C5H6N4O4 (P21/c): theory against experiment

Volume: calculated: r2SCAN+rVV10 9.54 Å³/atom | expt.: 10.26 Å³/atom (200 K, diffraction)